{"formula": "Al4AuGe2La", "sg": "No. 166", "xc": "r²SCAN", "density [g/cm³]": 5.87, "energy above competing phases [meV/atom]": -12, "cohesive energy [eV/atom]": 4.23, "states at Fermi level [per eV per atom]": 0.20}
{"formula": "AsB2NaO6", "sg": "No. 148", "case": "element: Na", "xc": "r²SCAN", "binding energy of the loosest Na atom [eV]": 6.16, "voltage for the loosest Na atom [V]": 6.16, "volume that the loosest Na atom takes up [Å³]": 1.4, "change of the cell's net moment with one Na atom removed [μB]": 1, "voltage at which the first Na leaves [V]": 6.16}
{"formula": "BiScO3", "sg": "R-3", "xc": "r²SCAN", "volume [Å³ per atom]": 16.2, "measured": "BiScO3 (C2): volume 13.73 Å³/atom (diffraction)"}
{"formula": "CuSnZr", "sg": "No. 62", "xc": "r²SCAN", "volume [Å³ per atom]": 18.6}
{"formula": "LaOI", "sg": "P4/nmm", "xc": "DD-RSH-CAM with spin-orbit coupling", "computed band gap [eV]": 5.25, "measured": "optical gap 4.82 eV (powder, diffuse reflectance edge)"}
{"formula": "ZrO2: monoclinic ZrO2 with 1 N and 3 H added, and 2 O removed, in charge state +2, structure 6e9b02", "xc": "r²SCAN", "energy from the start [eV]": -4.79}
{"formula": "B2 thallium(I) chloride", "xc": "r2SCAN+rVV10", "volume [Å³ per atom]": 27.3, "measured": "volume 29.68 Å³/atom (diffraction)"}
{"formula": "K2Pt2Sn(001)", "sg": "No. 71", "xc": "GGA-PBE", "work function [eV]": 1.47}